First-principles data

Experimentally, TiPtSn (F-43m) has a volume of 19.48 Å³/atom (diffraction).
Task: estimate the LAK result for half-Heusler TiPtSn.
Answer: mean atomic volume 20.4 Å³/atom

Task: estimate the vdW-DF2 result for AlBNP (space group No. 160).
Answer: mean atomic volume 12.3 Å³/atom